LiNiPd2 (space group I4/mmm, tetragonal); r2SCAN; E_form -0.17 eV atom⁻¹
Mg (space group Pm-3n); r2SCAN; E_form 0.05 eV atom⁻¹
Ca2RuO4 (space group P21/c, monoclinic); r2SCAN; density ρ 4.63 g/cm^3; formation energy with respect to competing phases 24 meV per atom; cohesive energy 5.50 eV atom⁻¹; electronic DOS g(EF) 0.26 per eV per atom
Y2Au2Sn (space group P42/mnm); r2SCAN; E_form -0.92 eV atom⁻¹
Cu2AuTaTe4 (space group P-42m, tetragonal); HSE06; calculated smallest direct band-gap energy Eg,dir 2.12 eV
Sr2FeOsO6 (space group P4/m, tetragonal); r2SCAN+U; calculated smallest direct band-gap energy Eg,dir 1.08 eV
CNSI (space group P21, monoclinic); r2SCAN+D4; E_form 0.44 eV atom⁻¹
CuAuCl4 (space group P2/c, monoclinic); HSE06; calculated smallest direct band-gap energy Eg,dir 1.09 eV
Li2RhSi3 (space group P63/mmc, hexagonal); PBE; net magnetic moment μ 0.00 Bohr magnetons per atom
BaAu2Se2 (space group C2/c); r2SCAN+rVV10; mean atomic volume 28.9 Å3/atom
TlFeCl3 (space group Cmmm, orthorhombic), transition: Néel; r2SCAN+U linear response, Monte Carlo; Néel temperature from linear-response theory 152 K
TlAuS2 (space group P4bm, tetragonal); r2SCAN; net magnetic moment μ 0.00 Bohr magnetons per atom
ScHf3N5 (space group Cm, monoclinic); HSE06; calculated smallest direct band-gap energy Eg,dir 2.04 eV
Cu2TcOCl4 (space group C2/m, monoclinic); r2SCAN+rVV10; mean atomic volume 19.6 Å3/atom
BaSbBr (space group Pnma, orthorhombic); r2SCAN; E_form -1.68 eV atom⁻¹
rutile-type ZrO2 (space group P42/mnm); PBE; mean atomic volume 13.1 Å3/atom; vs observed: ZrO2 (P21/c): volume 11.73 Å³/atom (298 K, diffraction)
Mn3WO6 (space group R3); r2SCAN+U; mean atomic volume 11.5 Å3/atom; vs observed: Mn3WO6 (R-3): volume 11.96 Å³/atom (diffraction)
LaCo8BeSi4 (space group I4/mcm); r2SCAN; net magnetic moment μ 0.59 Bohr magnetons per atom
SrIn2 (space group P63/mmc, hexagonal); r2SCAN; mean atomic volume 29.8 Å3/atom
Ni9Ga7 (space group Pm-3m, cubic); r2SCAN; density ρ 9.02 g/cm^3; formation energy with respect to competing phases 56 meV per atom; cohesive energy 4.19 eV atom⁻¹; electronic DOS g(EF) 0.51 per eV per atom
PrCoO3 (space group P63mc); PBE (remark: 4f levels left out); calculated smallest direct band-gap energy Eg,dir 1.15 eV
CoZr2NbS6 (space group P6322, hexagonal); r2SCAN; density ρ 4.62 g/cm^3; formation energy with respect to competing phases 96 meV per atom; cohesive energy 5.41 eV atom⁻¹; electronic DOS g(EF) 0.11 per eV per atom
KMn3CuP3 (space group Pmm2, orthorhombic); r2SCAN; mean atomic volume 19.0 Å3/atom
Ti3Co2Ni4Sn3 (space group P-3m1, trigonal), double counting: fixed, kelvin: 600; PBEsol+DMFT at 600 K with a fixed double counting; minimum of the magnetic-ion character at the VBM and at the CBM (DMFT, 0 if gapless or if the gap is set by a wide band) 0.0 %
SnO (space group P63cm); HSE06; calculated smallest direct band-gap energy Eg,dir 2.20 eV; vs observed: SnO (P4/nmm): smallest direct gap 2.27 eV
Co2WCl7 (space group Pmc21, orthorhombic); r2SCAN+U; net magnetic moment μ 0.00 Bohr magnetons per atom
Ti5Hg2C3 (space group R-3m, rhombohedral); r2SCAN; E_form -0.76 eV atom⁻¹
Ag3TeO3 (space group R-3); r2SCAN; net magnetic moment μ 0.00 Bohr magnetons per atom
MnV2O5 (space group Cmcm, orthorhombic); PBE; mean atomic volume 13.3 Å3/atom
Cr7Se9Br3 (space group P1, triclinic); r2SCAN; net magnetic moment μ 1.11 Bohr magnetons per atom
Ca2MnO3 (space group C2/c, monoclinic); PBEsol+DMFT at 600 K, paramagnetic; largest single-axis instantaneous local moment from dynamical mean-field theory 4.87 Bohr magnetons; max. long-lived local moment mz (DMFT, PM phase) 4.9 Bohr magnetons; Eg (DMFT, paramagnetic) 4.6 eV
Rb4CdBr6 (space group R-3c, rhombohedral); r2SCAN+rVV10; density ρ 3.98 g/cm^3; formation energy with respect to competing phases -11 meV per atom; cohesive energy 2.99 eV atom⁻¹